First-principles data

* FeSb2 in Pnnm, started as Pnn2: DFT-PBEsol calculated density 8.588 g/cm3, nearest-neighbor distance averaged over all atoms 2.525 Å, cell length a 5.774 Å, b 6.429 Å, cell length c 3.119 Å, shortest Fe nearest-neighbor distance 2.525 Å [expt.: density = 8.16 g/cm³ (loellingite, 298 K), a = 5.828, b = 6.533, c = 3.196 Å (300 K, synchrotron powder diffraction, on the paper's own axes)]
* rubidium silver selenide (RbAgSe) in F-43m: DFT-r2SCAN lowest zone-centre optic mode frequency (negative when imaginary) 16.92 cm⁻¹
* MoFeIr2B2 in Pmn21: DFT-PBEsol average DOS within approximately ±0.4 eV of the Fermi level 0.596 states/eV per atom, spin polarisation near the Fermi level -5.58 %, maximum local spin moment 2.170 μB
* spinel CuCrTiS4 in Imma, +0.5% biaxial strain in the (100) plane: MACE-MPA-0 (machine-learned potential) volume 17.9 Å³ per atom
* Cs4TiGeCl12 in R-3m: DFT-PBE elastic stiffness constant C33 15.37 GPa, elastic stiffness constant C44 4.00 GPa, polycrystalline Poisson's ratio ν (Hill average) 0.285, isotropic aggregate V_P 2.194 km s⁻¹, speed of sound (shear waves, polycrystal) 1.203 km s⁻¹, elastic Debye temperature θ_D 124.4 K
* TaNbCN in P63mc, +1.6% biaxial strain in the (0001) plane: vdW-DF-C09 volume 11.3 Å³ per atom
* β-Sn3N4: DFT-PBEsol volume 16.6 Å³ per atom
* Tl4Ga4S3Se5 in P3m1, -2% biaxial strain in the (0001) plane: PBE+D3(BJ) cell length a 3.800 Å, cell length c 32.71 Å, calculated density 6.444 g/cm3, nearest-neighbor distance averaged over all atoms 2.540 Å, shortest bond length from Se to its first coordination sphere 2.490 Å, longest center-to-vertex distance in the Se coordination polyhedron 2.669 Å
* PbNb2O6 in R3, -1% biaxial strain in the (0001) plane: DFT-PBE cell length a 10.53 Å, cell length c 11.85 Å, calculated density 6.426 g/cm3, nearest-neighbor distance averaged over all atoms 1.970 Å, shortest bond length from O to its first coordination sphere 1.817 Å, longest center-to-vertex distance in the O coordination polyhedron 2.324 Å [expt.: unstrained PbNb2O6 (changbaiite, R3m): density = 6.48 g/cm³]
* ordered In0.125Ga0.625Sc0.25N in P-42m, +2% uniaxial strain along [001]: DFT-PBE calculated E_g 2.02 eV
* W3MoTe8 in Pm, at 2 GPa: PBE+D3(BJ) calculated E_g 0.00 eV
* zinc-blende Si0.5Ge0.5 in F-43m, +2% uniaxial strain along [111]: Tersoff (force field) lowest zone-centre optic mode frequency (negative when imaginary) 430.0 cm⁻¹
* ZnSiO3 in Imm2, started as Cm: rigid-ion Morse (force field) volume 9.1 Å³ per atom [expt.: ZnSiO3 (C2/c): volume = 11.05 Å³/atom (diffraction)]
* scandium tantalum oxide (ScTaO4) in Cmc21: DFT-PBEsol (remark: doubtful: it includes the strain energy of another functional's geometry) formation energy -3.24 eV/atom
* HfSSe in P3m1, -3% biaxial strain in the (0001) plane: rev-vdW-DF2 volume 22.5 Å³ per atom
* intermetallic Mn2Au in I4/mmm: DFT-PBEsol (remark: not the ground state) lowest zone-centre optic mode frequency (negative when imaginary) 117.8 cm⁻¹
* intermetallic Li3In in Fm-3m: revPBE (remark: without LO-TO splitting) maximum zone-center phonon frequency (no LO-TO splitting) 358 cm⁻¹
* C11b WSi2: PBE+rVV10L average DOS within approximately ±0.2 eV of the Fermi level 0.082 states/eV per atom
* Mn2SeSO8 in Amm2: DFT-PBE (remark: doubtful) CBM effective mass 1.35 m0
* LaI3 in P63/m: HSE06@PBE calculated E_g 4.19 eV [expt.: LaI3 (Cmcm): band gap = 3.3 eV]
* ordered Mg0.4Zn0.6O in Imm2, -4.5% uniaxial strain along [100]: DFT-PBE (remark: doubtful) directionally averaged hole effective mass (harmonic mean) 0.780 m0
* KSrFe4As4 in C2/m: DFT-PBEsol (remark: doubtful) cell length a 12.85 Å
* indium lead telluride (InPb4Te5) in I4/mmm: vdW-DF-cx calculated E_g 0.00 eV
* MnFe2Pd3Ni6 in Pm: DFT-PBEsol volume 11.9 Å³ per atom